Calculated properties

Calculations on a BaScAgS2Se(110) slab (Cmcm, No. 63) (3.8 Å film) with HISS (remark: doubtful: it includes the strain energy of another functional's geometry) yield a surface energy of 0.6 J/m². Calculations on an Au5Ag2Cu(100) slab (I4/mmm, No. 139) (8.0 Å film) with HISS (remark: doubtful) yield a work function of 4.5 eV. With PBEsol, we obtain for Sc3RuCoAlGa3 (P-6, No. 174) a computed band gap of 0.0 eV. Calculations on a neutral Co vacancy in Sc4IrCo2 (R-3m, No. 166) (28-atom cell, from the pure elements) with MACE-MPA-0 (machine-learned potential) yield a formation energy of 1.0 eV. With HSE06, we obtain for ZrTiGe (I4/mmm) a density of states within about 0.2 eV of the Fermi level of 0.744 states/eV per atom. Calculations on ordered CdSe0.25S0.75 (P-43m, No. 215) with PBEsol (remark: doubtful) yield a mean electronic relative permittivity of 7.256 and a long-wavelength refractive index (mean over directions) of 2.694. In experiments on CdSe0.25S0.75 (alloy, P63mc), the refractive index is 2.32 (film, transmission). Calculations on InGaSeTe (P3m1, No. 156) with r2SCAN+D3(BJ) yield a mean electron effective mass of 0.16 electron masses. Calculations on an In3SbTe2(100) slab (Immm, No. 71) (4.3 Å film) with SCAN+rVV10 (remark: doubtful) yield a work function of 4.7 eV. With r2SCAN, we obtain for Sc4Cu3AgO8 (Imm2) a volume of 13 Å³ per atom. Calculations on ordered Sr1.5Ca0.5Zn (P4mm, No. 99) with SOGGA yield a density of states within about 0.2 eV of the Fermi level of 0.845 states/eV per atom. Calculations on Na2LiLu3Rh3Sb3 (Imm2, No. 44) with WC (remark: doubtful: the gap is so narrow that the bands may be crossed or inverted) yield a computed band gap of 0.1 eV. With HSE06, we obtain for a CaMg4La5(110) slab (P4/mmm, No. 123) (8.3 Å film) a work function of 3.1 eV.